Computed values

Compound, Space group, System, Method, Remark, Result, observed
BiNbO₄ (bismuth niobate), P1̄, (010)-plane biaxial strain: -0.5%, DFT-PBEsol, -, calculated smallest direct gap 2.549 eV, "BiNbO4 (P-1): optical gap = 3.36 eV (at an unstated temperature, by diffuse reflectance, on a polycrystal)"
PdSiS₂Se, C2/m, -, hybrid DFT (HSE06), -, calculated band gap 2.2 eV, -
In₃AlP₄, R3̄m, -1.5% axial strain in the [0001] direction, hybrid DFT (HSE06), -, calculated band gap 0.0 eV, "In3AlP4 (alloy, P63mc): band gap = 2.05 eV (nanostructure, 300 K, cathodoluminescence)"
KCuPS4, I-4, -, DFT-PBEsol, -, formation energy -0.5 eV/atom, -
Hf₃Co₈Cu, R3m, -, DFT (r2SCAN), -, magnetic moment 0.8 μB/atom, -
La₂Fe₂Ag, Cmmm, -, DFT-PBEsol, -, volume 21 Å³/atom, -
GaVO4, Pnc2, -, hybrid DFT (HSE06), -, formation energy -2.1 eV/atom, -
VFe, P4/mmm, -, r2SCAN+SOC, doubtful, "density of states within about 0.2 eV of the Fermi level 0.851 states/eV per atom; largest spin moment on one atom 2.463 μB; largest orbital moment on one atom, in size 0.040 μB", "VFe (Pm-3m): ordered moment = 0.91 μB (for Fe, ordered alloy, average Fe moment)"